Computed values

As measured, Ba (Im-3m) has a volume of 63.44 Å³/atom (300 K, diffraction). Ba in Im-3m was studied in PBE, where its volume equals 63.3 Å³ per atom. A Fe-on-Ti substitution (Fe_Ti) (site 1 of 2) in BaO6SrTi2 in P4mm, #99 (1 in every 8 substituted) was studied in PBEsol, where its lattice constant a equals 3.923 Å, its lattice constant c equals 7.892 Å, its mean distance from the doped site to its 6 nearest neighbours equals 1.916 Å and its change in volume per atom equals -1.299 %. A Ge-on-Al substitution (Ge_Al) in alpha-AlCaF5 (1 in every 4 substituted) was studied in MACE-MPA-0 (machine-learned potential), where its substitution energy equals 6.07 eV. Within optB88-vdW, a sheet of Sn3S2Se3Te in Cm (2 layers) is found to have a cleavage energy of 0.34 J/m². A neutral Ge antisite on the Si site (Ge_Si) (next to 4 Ge, 1 Mo, 1 Si and 4 W) in Ge2MoSi4W2 in Fmm2, #42 (27 atoms per supercell) was studied in optB86b-vdW, where its density of states within about 0.4 eV of the Fermi level equals 0.165 states/eV per atom. Experiment gives AuORb3 (Pm-3m) a volume of 33.29 Å³/atom (diffraction). Within PW91, antiperovskite AuORb3 in Pm-3m, #221 is found to have a volume of 35.1 Å³ per atom. Within PBE, CoFeNi2 in Pmm2, #25 is found to have a density of states within about 0.2 eV of the Fermi level of 1.044 states/eV per atom, a mean Fermi velocity of 2.597 10⁵ m/s, a spin polarisation near the Fermi level of -69.71 %, a shear modulus (Hill average) of 80.16 GPa, a Young's modulus (Hill average) of 211.2 GPa and a largest spin moment on one atom of 2.666 μB. A neutral Fe-site vacancy (V_Fe) (9-fold site) in Cu2Sb-type AsFe2 (in the arsenic-rich limit, using a cell of 24 atoms) was studied in PBE, where its formation energy equals -0.29 eV.